* alpha-cristobalite silicon(IV) oxide, +2% uniaxial deformation along [001]: r²SCAN lowest zone-centre optic mode frequency (negative when imaginary) 35.84 cm⁻¹
* ZnPtBa (P63/mmc): r²SCAN-L enthalpy of formation -0.76 eV per atom
* CsScTe2 (Ama2): r²SCAN enthalpy of formation -1.38 eV per atom
* V3TiC4 (Pmm2): PBEsol D(E) averaged from about 0.2 eV below to about 0.2 eV above E_F 0.603 states/eV per atom
* SnAlCaH (P3m1): PBEsol+D3(BJ) volume 18.9 A^3/atom
* PtSrSeO6 (P312): PBEsol second-order elastic constant C13 61.03 GPa, second-order elastic constant C33 126.7 GPa, second-order elastic constant C44 43.96 GPa, ν_VRH 0.306, isotropic aggregate V_P 5.316 km s⁻¹, polycrystalline transverse sound velocity 2.811 km s⁻¹
* zinc selenogallate (P-42m), same cell size and shape as ZnIn2Se4: HSE06 calculated minimum direct energy gap 1.553 eV; vs expt.: unstrained ZnGa2Se4 (defective stannite, I-42m): band gap = 2.44 eV (single crystal, 0 K, temperature-dependent optical absorption)
* HfTi3CN3 (P4/mmm): SevenNet-l3i5 (machine-learned potential) enthalpy of formation -1.55 eV per atom